DFT-PBE run on Mo7W [Im-3m], -3% uniaxial strain along [001] finished: calculated band gap = 0.00 eV
HSE06@PBE run on β-Ga2O3 (remark: doubtful: the step to a band edge, which was taken from another method's bands, may not hold here) finished: calculated band gap = 4.02 eV; vs expt.: band gap 4.9 eV (monoclinic)
DFT-HSE06 run on SnZnO2 [R-3m], at 12 GPa finished: calculated band gap = 0.00 eV
PBE+D3(BJ) run on In4P3As [Cm], +1% biaxial strain in the (010) plane finished: calculated band gap = 0.20 eV
revPBE run on AgSn2 [Fm-3m], on the lattice of IrSn2 finished: calculated band gap = 0.00 eV
PBE0@PBE run on WMoO6 [P21], +2.4% biaxial strain in the (001) plane finished: calculated band gap = 3.46 eV
PBE0@PBE run on Ga2Al5As7 [C2], +1.5% biaxial strain in the (100) plane finished: calculated band gap = 2.54 eV
DFT-r2SCAN run on HgLi3 [I4/mmm] finished: calculated band gap = 0.00 eV
DFT-PBEsol run on TiTaAl2 [Amm2], +2% biaxial strain in the (010) plane, other dimensions held finished: calculated band gap = 0.00 eV
AM05 run on CdSnO3 [Pnma] finished: calculated band gap = 0.88 eV; vs expt.: band gap 3.0 eV (powder)
PW91 run on AgSe [C2/c] (remark: doubtful: it relaxed to a cell whose proportions differ from the given one's by over 8%) finished: calculated band gap = 0.00 eV
DFT-PBEsol run on Hf2ZrTiO8 [C2/m], -0.75% biaxial strain in the (001) plane finished: calculated band gap = 2.42 eV